Computed values

With r2SCAN-L, we obtain for Pt3Al in Pm-3m (-0.8% biaxial strain parallel to (110)) a near-Fermi-level density of states (DOS, window half-width ≈ 0.2 eV) of 0.711 states/eV per atom, a Fermi velocity averaged over the Fermi surface of 3.851 10⁵ m/s, a strain energy per atom of 2.428 meV atom⁻¹ and an average of the two in-plane principal stresses (tension taken as positive) of -3.056 GPa. With DFT-LDA, we obtain for CuScSn in P63mc (on the lattice of CuTiSn) a near-Fermi-level density of states (DOS, window half-width ≈ 0.2 eV) of 0.508 states/eV per atom. With HSE, we obtain for ZrAuGa in P63/mmc a near-Fermi-level density of states (DOS, window half-width ≈ 0.2 eV) of 0.529 states/eV per atom. Calculations on Ba2Au in P-3m1 ([11-20]–[0001] shear strain: +1.5%) with GGA-PBEsol yield a near-Fermi-level density of states (DOS, window half-width ≈ 0.2 eV) of 0.776 states/eV per atom, a Fermi velocity averaged over the Fermi surface of 4.409 10⁵ m/s, a strain energy per atom of 0.141 meV atom⁻¹ and a shearing stress of 0.067 GPa. With GGA-PBEsol, we obtain for Ta2WAl in Fm-3m a near-Fermi-level density of states (DOS, window half-width ≈ 0.2 eV) of 1.116 states/eV per atom, a Fermi velocity averaged over the Fermi surface of 2.737 10⁵ m/s, a C11 of 201.6 GPa, a C12 of 217.3 GPa, a C44 of 89.38 GPa and a Drude plasma energy ħω_p averaged over directions of 4.591 eV. Calculations on ScRh2NiB in P4/mmm (+1.5% biaxial strain parallel to (110)) with TPSS yield a near-Fermi-level density of states (DOS, window half-width ≈ 0.2 eV) of 0.062 states/eV per atom. Calculations on MoIr2 in Cmcm with r2SCAN+rVV10 yield a near-Fermi-level density of states (DOS, window half-width ≈ 0.2 eV) of 0.625 states/eV per atom. Calculations on TiIrGe in P-6m2 (uniaxially strained by -0.75% along [0001]) with rVV10 yield a near-Fermi-level density of states (DOS, window half-width ≈ 0.2 eV) of 0.658 states/eV per atom and a Fermi velocity averaged over the Fermi surface of 4.304 10⁵ m/s. Calculations on W3Ru in Fm-3m (fixed Nb3Ru cell) with GGA-PBEsol yield a near-Fermi-level density of states (DOS, window half-width ≈ 0.2 eV) of 1.169 states/eV per atom and a Fermi velocity averaged over the Fermi surface of 3.672 10⁵ m/s. Calculations on SrAgGaN in P4/nmm with DFT-LDA yield a near-Fermi-level density of states (DOS, window half-width ≈ 0.2 eV) of 0.256 states/eV per atom. Calculations on V2CuRuNi2Ga2 in C222 with GGA-PBEsol yield a near-Fermi-level density of states (DOS, window half-width ≈ 0.2 eV) of 0.850 states/eV per atom. With GGA-PBEsol, we obtain for TaSiGe in P3212 a near-Fermi-level density of states (DOS, window half-width ≈ 0.2 eV) of 0.357 states/eV per atom. Calculations on PdNiGe2 in Pmc21 with HSE yield a near-Fermi-level density of states (DOS, window half-width ≈ 0.2 eV) of 0.203 states/eV per atom. Calculations on AlBNSb in Pmm2 with HSE yield a near-Fermi-level density of states (DOS, window half-width ≈ 0.2 eV) of 0.195 states/eV per atom and a Fermi velocity averaged over the Fermi surface of 8.598 10⁵ m/s. With optB86b-vdW, we obtain for Ta2Cu in P21/m a near-Fermi-level density of states (DOS, window half-width ≈ 0.2 eV) of 0.950 states/eV per atom. With DFT-LDA, we obtain for IrIn6 in P4/mmm ((110) biaxial strain, ε∥ = +3%, ε⊥ = 0) a near-Fermi-level density of states (DOS, window half-width ≈ 0.2 eV) of 0.505 states/eV per atom. With r2SCAN+D3(BJ), we obtain for CdI2-type titanium(IV) telluride a near-Fermi-level density of states (DOS, window half-width ≈ 0.2 eV) of 0.419 states/eV per atom and a Fermi velocity averaged over the Fermi surface of 4.040 10⁵ m/s. With GGA-PBEsol, we obtain for Ca2Rh3As in R-3m (+0.5% biaxial strain parallel to (0001)) a near-Fermi-level density of states (DOS, window half-width ≈ 0.2 eV) of 0.529 states/eV per atom, a strain energy per atom of 0.624 meV atom⁻¹ and an average of the two in-plane principal stresses (tension taken as positive) of 1.109 GPa. Calculations on Heusler YCu2In in Fm-3m with GGA-PBEsol yield a near-Fermi-level density of states (DOS, window half-width ≈ 0.2 eV) of 0.342 states/eV per atom, a Fermi velocity averaged over the Fermi surface of 6.759 10⁵ m/s, a modulus of rigidity (Hill average) of 42.88 GPa, an E_Hill of 112.2 GPa, a C11 of 142.1 GPa and a C12 of 74.89 GPa. Calculations on RhPt3 in P4/mmm with r²SCAN (remark: doubtful) yield a near-Fermi-level density of states (DOS, window half-width ≈ 0.2 eV) of 1.771 states/eV per atom. With r²SCAN, we obtain for Ta in Im-3m (+2% uniaxial strain along [001]) a near-Fermi-level density of states (DOS, window half-width ≈ 0.2 eV) of 1.284 states/eV per atom, a Fermi velocity averaged over the Fermi surface of 6.074 10⁵ m/s, a Drude plasma energy ħω_p averaged over directions of 8.792 eV, a basal-plane Drude plasma energy ħω_p of 8.893 eV, a ħω_p,c of 8.588 eV and an orientationally averaged ρλ figure of merit of 4.365 10⁻¹⁶ Ω m². Measurements on unstrained Ta (Im-3m) find a plasma energy of 7.2 eV (295 K, Drude fit) and a plasma energy of 6.2 eV. With rVV10, we obtain for LaZrBi in P4/nmm a near-Fermi-level density of states (DOS, window half-width ≈ 0.2 eV) of 1.054 states/eV per atom. Calculations on MgIr2Ga in P4/mmm ((100) biaxial strain, ε∥ = +1.5%, ε⊥ = 0) with SCAN+rVV10 yield a near-Fermi-level density of states (DOS, window half-width ≈ 0.2 eV) of 0.277 states/eV per atom, a Fermi velocity averaged over the Fermi surface of 8.881 10⁵ m/s, a strain energy per atom of 9.560 meV atom⁻¹ and an average of the two in-plane principal stresses (tension taken as positive) of 7.293 GPa. Calculations on Re3Ga in Fm-3m with PBEsol+SOC yield a near-Fermi-level density of states (DOS, window half-width ≈ 0.2 eV) of 0.859 states/eV per atom.